DFT results

tetragonal Ag2AlGaSe4 (I-4) was studied in PET-MAD-S 1.6 (machine-learned potential), where its volume equals 24.7 Å³/atom. As measured, unstrained CaTiSiO5 (C2/c) has a volume of 11.49 Å³/atom (diffraction). CaTiSiO5 (C2/c) (+4.5% biaxial strain in the (100) plane) was studied in SevenNet-0 (machine-learned potential), where its volume equals 12.7 Å³/atom. Within DFT (r2SCAN), In2AlP2Sb (I-4m2) (-0.75% biaxial strain in the (001) plane) is found to have a calculated smallest direct gap of 0.803 eV. NbSi3C2Ge2 (P3m1) (at 2 GPa) was studied in DFT-PBEsol, where its density of states within about 0.4 eV of the Fermi level equals 0.376 states/eV per atom.